Within PET-MAD-S 1.6 (machine-learned potential), AsBiCs₃Na₂Rb [No. 156] is found to have a volume of 43.2 Å³ per atom. In experiments on unstrained OZn (P63mc), the volume is 11.80 Å³/atom (diffraction). rock-salt OZn (uniaxial strain ∥ [001]: +0.75%) was studied in DFT-r2SCAN, where its volume equals 9.7 Å³ per atom.